compound, symmetry, case, method, remark, result, lab value
ordered W0.75Mo0.25S2, "Pmm2, #25", "P_S center (site 2 of 4), 12.5% P-doped", rev-vdW-DF2, -, calculated widest gap near the Fermi level 0.514 eV; calculated gap between filled and empty levels 0.000 eV, "W0.75Mo0.25S2 (alloy, P63/mmc): band gap 2.27 eV (1 layer, 300 K, scanning tunnelling spectroscopy)"
Ga4Se3S, P3m1, -, PBE+D3(BJ), -, lattice constant a 3.737 Å; lattice constant c 15.72 Å, -
HfSiS, "P4/nmm, #129", -, PET-MAD-S 1.6+D3(BJ) (machine-learned potential), -, highest zone-centre vibration of the computed cell 406.7 cm⁻¹, -
GaAl2InO6, "R3, #146", -, GW (G0W0 from PBE), -, calculated band gap 4.83 eV, -
PtNi, "R-3m, #166", -, LDA, -, lattice constant a 2.666 Å; lattice constant c 12.43 Å; density 16.53 g/cm³; mean distance to the nearest neighbour 2.580 Å; shortest distance between two atoms 2.580 Å, -
SeS2, "C2, #5", -, HSE06@PBE, -, calculated band gap 2.12 eV, -
NbTi3CN3, "R3m, #160", -, PBE, -, energy of formation -1.41 eV/atom, -
MoW2S6, "Cm, #8", "2D sheet, 2 layers thick", rev-vdW-DF2, doubtful, electron affinity 4.42 eV, -
(1 1 0)-oriented SnInNi2 surface, "Fm-3m, #225", 6.7 Å slab, PET-OMAD-S (machine-learned potential), -, surface energy 0.73 J/m2, -
6H-SiC, P63mc, "Ga substituting for Si (site 1 of 3), 1 in 24", LDA, doubtful: it includes the strain energy of another functional's geometry, substitution energy 2.72 eV, -
(1 1 0)-oriented TiTa3 surface, "Fm-3m, #225", 7.0 Å slab, EAM (force field), -, surface energy 1.82 J/m2, -
GeSc2SeTe3, "Imm2, #44", -, HSE06, -, calculated band gap 0.78 eV, -
Ti2SiGe, C2/m, "(010) surface, 3.6 Å film", PBEsol, -, density of states within about 0.2 eV of the Fermi level 1.587 states/eV per atom, -
Hf2ZrCN2, I4mm, -, r2SCAN, -, energy of formation -1.76 eV/atom, -
(0 0 1)-oriented pyrite-type PdSb2 surface, -, 13.1 Å slab, PBEsol, -, density of states within about 0.2 eV of the Fermi level 0.347 states/eV per atom, -
SnCuNi2, "Ama2, #40", -, PBEsol, -, volume 12.8 Å³/atom, SnCuNi2 (Fm-3m): volume 13.05 Å³/atom (diffraction)
TaSi2, -, "(0001) film, about 9 Å thick, with Al for the outermost Si", PBEsol, -, density of states within about 0.2 eV of the Fermi level 0.547 states/eV per atom, -
CaGeSi, "R3m, #160", -, MACE-MPA-0 (machine-learned potential), -, energy of formation -0.44 eV/atom, -
(0001)-oriented Cd3Sc surface, "P63/mmc, #194", 7.2 Å slab, PBEsol, -, calculated band gap 0.00 eV, -
ordered Al0.75In0.25N, "Cmmm, #65", -, PBE, -, shear modulus (Hill average) 156.6 GPa; Young's modulus (Hill average) 380.4 GPa, -
Sn3CuO4, -, 2D sheet, PET-OMat-S (machine-learned potential), doubtful: the cell and its end members may not have kept one structure, energy of mixing from SnO and CuO as such sheets 10.11 meV/atom, -
SnGeSi, P-3m1, -, PBEsol, -, lattice constant a 4.151 Å; lattice constant c 10.22 Å, -
MnAu2, I4/mmm, "(001) surface, 17.2 Å film", MACE-MPA-0 (machine-learned potential), -, surface energy 1.06 J/m2, -
w-BN, P63mc, "neutral H interstitial, 36-atom cell, B-rich", WC, doubtful: it includes the strain energy of another functional's geometry, defect formation energy 5.25 eV, -